Calculated properties

formula & symmetry & case & theory & remark & result & experimental value \\
\hline
PtAgF$_6$ & P$\bar{3}$1c, trigonal & neutral Ag vacancy, cell size N$_{atoms}$ = 48 & PBEsol & - & density of states within about 0.4 eV of the Fermi energy 0.815 states/eV per atom & - \\
A-type Y2O3 & P-3m1 & - & r2SCAN & - & volume per atom 13.5 Å³ per atom & Y2O3 (Ia-3): volume 14.81 Å³/atom (diffraction) \\
Mn$_2$Co$_3$Al & Cmmm, orthorhombic & - & MACE-MPA-0 (machine-learned potential) & - & VRH shear modulus G 102.4 GPa; Young's modulus (Voigt–Reuss–Hill average) 256.1 GPa; Poisson's ratio (Voigt–Reuss–Hill average) 0.250; longitudinal wave velocity of the polycrystalline aggregate 6.464 km s⁻¹; transverse acoustic velocity v$_T$ in polycrystalline form 3.731 km s⁻¹; elastic Debye temperature θ$_D$ 541.7 K & - \\
SrLaAuSTe$_2$(010) slab & Cmcm, orthorhombic & d$_{slab}$ = 14.4 Å & r²SCAN+SOC & doubtful: it includes the strain energy of another functional's geometry & surface energy 0.59 J/m2 & - \\
Ga$_2$Al$_2$PAs$_3$ & Cm, monoclinic & B substituting for Ga (site 1 of 3), x_B = 12.5% & r2SCAN & - & computed max. energy gap near E$_F$ 1.500 eV; computed E$_{LUMO}$ − E$_{HOMO}$ 1.500 eV & - \\
TaNbMo12 & R-3 & - & vdW-DF2 & doubtful: it includes the strain energy of another functional's geometry & enthalpy of mixing ΔH$_{mix}$ from the R$\bar{3}$ end members NbMo$_6$ and TaMo$_6$ -0.365 meV atom⁻¹ & - \\
Fe$_4$CoNi$_3$B$_4$ & Amm2, orthorhombic & neutral H at an interstitial site, 36-atom simulation cell, with respect to the elemental phases & PBEsol & - & formation enthalpy 0.28 eV & - \\
LuSeO$_3$F(010) slab & P2$_1$/m, monoclinic & d$_{slab}$ = 3.4 Å & r²SCAN+D4 & doubtful: it includes the strain energy of another functional's geometry & surface energy 0.70 J/m2 & - \\
TiCo & Pnma & (100) surface, 10.4 Å film & optB88-vdW & - & density of states within about 0.2 eV of the Fermi energy 0.860 states/eV per atom & - \\
SbAs3Te6 & P21/m & P substituting for As (site 1 of 3), 1 in 12 & r²SCAN+D3(BJ) & - & computed max. energy gap near E$_F$ 0.423 eV; computed E$_{LUMO}$ − E$_{HOMO}$ 0.423 eV & - \\
La$_8$Ge$_5$Sn & I$\bar{4}$, tetragonal & neutral Sn antisite on the Ge site (site 1 of 2), 28-atom simulation cell, with respect to the elemental phases & PBEsol & - & formation enthalpy 0.22 eV & - \\
HfTiS$_2$Se$_2$ & P2/m, monoclinic & - & vdW-DF2 & - & bulk modulus B$_0$ 31 GPa & - \\